Computed values

DFT-LDA run on WMn2Pt (space group P4/mmm, tetragonal), +0.8% uniaxial strain along [110] finished: near-Fermi-level density of states (DOS, window half-width ≈ 0.2 eV) = 0.955 states/eV per atom, average v_F = 3.358 10⁵ m/s, spin polarisation near the Fermi level = -12.50 %, maximum local spin moment = 0.810 μ_B, E(ε) − E(0) = 0.973 meV atom⁻¹, axial stress under uniaxial loading (tensile positive) = 3.308 GPa
r2SCAN meta-GGA run on Ti3Nb3Si4 (space group Amm2, orthorhombic) finished: e-ph coupling constant = 0.242, electron mean free path at 300 K = 9.866 nm
WC run on Na2CaO2 (space group P-3m1, trigonal) finished: softest optical mode frequency at q = 0 (negative if unstable) = 166.5 cm^-1
DFT (PBEsol) run on MgY2Al7 (space group P-4m2, tetragonal) finished: bulk modulus = 72 GPa
SevenNet-l3i5 (machine-learned potential) run on Cd4Se3Te (space group Cmmm, orthorhombic) finished: ΔH_f = -0.42 eV per atom
LDA (VWN) run on Pt2CuZn (space group Pmmm) finished: near-Fermi-level density of states (DOS, window half-width ≈ 0.2 eV) = 0.361 states/eV per atom, average v_F = 6.968 10⁵ m/s
N12 run on YPt2Pd (space group P4/mmm) finished: ΔH_f = -0.93 eV per atom
PBEsol+SOC run on MnRhCoSi (space group F-43m, cubic) finished: near-Fermi-level density of states (DOS, window half-width ≈ 0.2 eV) = 0.286 states/eV per atom, maximum local spin moment = 3.299 μ_B, magnitude of the largest atomic orbital magnetic moment = 0.034 μ_B
HSE06 hybrid DFT run on HfPdZn2 (space group F-43m, cubic) finished: bulk modulus = 132 GPa
r2SCAN meta-GGA run on NbCoSn half-Heusler (remark: without LO-TO splitting) finished: highest Γ-point phonon frequency = 255 cm^-1
DFT (PBEsol) run on Zr2MnTi3Nb3Au3 (space group Cmm2) finished: mean atomic volume = 17.2 A^3/atom
PET-OMat-S (machine-learned potential) run on MnFe2Ni (space group P4/mmm, tetragonal), at 2.5 GPa (remark: doubtful: it relaxed to a cell whose proportions differ from the given one's by over 8%) finished: softest optical mode frequency at q = 0 (negative if unstable) = 194.2 cm^-1
r2SCAN meta-GGA run on BaLaNi2As2 (space group P-3m1, trigonal) (remark: doubtful) finished: Drude plasma energy ħω_p along the c axis = 0.777 eV
vdW-DF-cx run on ZrSe2 (space group R-3m) finished: computed smallest direct gap = 1.053 eV [lab value: ZrSe2 (P-3m1): smallest direct gap 1.61 eV]
r2SCAN meta-GGA run on TiZrCu (space group I4mm, tetragonal) finished: near-Fermi-level density of states (DOS, window half-width ≈ 0.2 eV) = 0.572 states/eV per atom, average v_F = 3.444 10⁵ m/s, directionally averaged bare plasma frequency = 3.393 eV, ω_p (basal plane) = 3.636 eV, Drude plasma energy ħω_p along the c axis = 2.844 eV, bulk resistivity × MFP, directional mean = 17.74 10⁻¹⁶ Ω m²
PET-OMat-S (machine-learned potential) run on Nb2V4N3 (space group C2, monoclinic) finished: softest optical mode frequency at q = 0 (negative if unstable) = 140.6 cm^-1